formula & symmetry & case & method & remark & highest Γ-point phonon frequency [1/cm] & observed \\
\hline
HfZrTi$_{2}$O$_{8}$ & Cmm2 & ε = +1% along [100], all other strain components zero & PET-MAD-S 1.6 (machine-learned potential) & without LO-TO splitting & 785 & - \\
CuAl$_{2}$ & Fm$\bar{3}$m & lattice fixed to that of PtAl$_{2}$ & PET-MAD-S 1.6 (machine-learned potential) & without LO-TO splitting & 242 & - \\
KSnAs & P6$_{3}$/mmc & - & SevenNet-l3i5 (machine-learned potential) & without LO-TO splitting & 154 & - \\
TiNbO$_{4}$ & P2$_{1}$ & - & MACE-MPA-0 (machine-learned potential) & without LO-TO splitting & 546 & - \\
InBi & Pmmn & biaxially strained by -3% in the (001) plane, cell otherwise fixed & DFT-PBEsol & without LO-TO splitting & 142 & - \\
Li9Pb4 & P63/mmc & - & MACE-MPA-0 (machine-learned potential) & without LO-TO splitting & 335 & - \\
TlI & - & two-dimensional (2D) nanosheet, biaxially strained in plane by +3% & rev-vdW-DF2 & without LO-TO splitting & 91 & - \\
MgZnSn$_{2}$O$_{6}$ & Cm & - & rigid-ion Morse (force field) & without LO-TO splitting & 763 & - \\
YSc$_{2}$GaN$_{4}$ & P4mm & - & MACE-MPA-0 (machine-learned potential) & without LO-TO splitting & 592 & - \\
ordered Ti$_{0.5}$Hf$_{0.5}$O$_{2}$ & Cmmm & - & DFT-PBE & without LO-TO splitting & 777 & - \\
ilmenite LiNbO$_{3}$ & - & - & DFT-PBEsol & without LO-TO splitting & 775 & highest zone-centre phonon = 738 cm⁻¹ (powder, Raman scattering) \\
ScYAl$_{4}$N$_{6}$ & Cm & - & PET-OMat-S (machine-learned potential) & without LO-TO splitting & 748 & - \\